DFT results

SnGeSi10 (Cm) by DFT-r2SCAN => cell parameter a 14.57 Å, b 3.906 Å, c lattice constant 9.369 Å
Zn2GaAl3O8 (#166) by DFT-PBEsol => cell parameter a 5.750 Å, c lattice constant 14.24 Å
ZrSe2 (#14), arsenic at the selenium position (4-fold site), on 1 of 16 sublattice sites by DFT-r2SCAN => cell parameter a 6.434 Å, b 6.677 Å, c lattice constant 6.758 Å, ⟨dNN⟩ (dopant site, 4-fold coordination) 2.779 Å, change in cell volume per atom 0.048 %
Co2NiSi6 (#164) by DFT-PBEsol => cell parameter a 3.773 Å, c lattice constant 9.191 Å
La2Sb (#139) by DFT-PBEsol => cell parameter a 4.579 Å, c lattice constant 18.00 Å, density 7.030 g cm⁻³, average nearest-neighbor distance 3.278 Å, separation of the closest pair of atoms 3.238 Å; vs experiment: a = 4.626, c = 18.06 Å (powder, 298 K, X-ray diffraction), density = 6.87 g/cm³ (298 K, X-ray density)
cubic perovskite RbMnF3 (#221), chromium at the manganese position, on 1 of 8 sublattice sites by DFT (LDA) => cell parameter a 4.132 Å, ⟨dNN⟩ (dopant site, 6-fold coordination) 2.031 Å, change in cell volume per atom -0.459 %
MgC2 (#139), boron at the carbon position, on 1 of 16 sublattice sites by DFT-PBE => cell parameter a 3.577 Å, c lattice constant 5.717 Å, mean dopant–nearest-neighbour distance 1.375 Å, change in cell volume per atom -2.205 %
cubic LuCu5 by DFT-PBE => cell parameter a 6.996 Å; vs experiment: a = 6.97 Å (powder)